CuPt-ordered Ga$_{2}$AsSb in R3m, on the lattice of Al2AsSb
functional: WC
remark: doubtful
density of states within about 0.2 eV of the Fermi energy: 0.036 states/eV per atom

tetragonal perovskite BaTiO$_{3}$, +1% uniaxial strain along [001], other dimensions held
functional: GGA-PBE
remark: doubtful
conduction-band effective mass: 0.66 mₑ
observed: BaTiO3 (P4mm): electron mass = 6.5 m_e (n-type)

PtAg in P4/mmm
functional: LDA
formation enthalpy: 0.1 eV per atom

TiRhCu2Al8 in P422
functional: GGA-PBE
remark: doubtful: it includes the strain energy of another functional's geometry
formation enthalpy: -0.2 eV per atom

In3GaPAs3 in Pmm2, -1% biaxial strain in the (001) plane
functional: PET-OMAD-S (machine-learned potential)
E$_{strain}$: 1.333 meV atom⁻¹
mean biaxial stress (tension positive): -0.810 GPa

AlN in P6$_{3}$/mmc
functional: HSE06@PBE
calculated bandgap energy: 6.4 eV
observed: AlN (wurtzite, P63mc): band gap = 6.2 eV (298 K)

MoSeTe, isolated sheet
functional: LAK
remark: doubtful
ionization energy: 5.7 eV

MnSe in R-3m, at 2 GPa
functional: HSE06
calculated bandgap energy: 2.4 eV
observed: MnSe (NaCl type, Fm-3m) at ambient pressure: band gap = 2.5 eV

Ga$_{4}$PAs$_{2}$Sb in Pmm2, on the lattice of Al4PAs2Sb
functional: GGA-PBE
mean NN distance: 2.461 Å
average distance from the Ga site to its 4 nearest neighbors: 2.511 Å

IrCu$_{3}$ in R-3m
functional: GGA-PBEsol
density of states within about 0.2 eV of the Fermi energy: 0.601 states/eV per atom
mean magnitude of the group velocity on the Fermi surface: 4.580 10⁵ m/s

paraelectric SrBi$_{2}$Ta$_{2}$O$_{9}$ in I4/mmm, at 4 GPa
functional: GGA-PBEsol
V/N: 13 A^3/atom
observed: SrBi2Ta2O9 (I4/mmm) at ambient pressure: volume = 13.85 Å³/atom (diffraction)

Hf$_{2}$SSe$_{3}$ in P-3m1
functional: PBE+D3(BJ)
length of lattice vector a: 3.686 Å
unit-cell parameter c: 24.01 Å
density ρ: 7.356 g cm⁻³
mean NN distance: 2.623 Å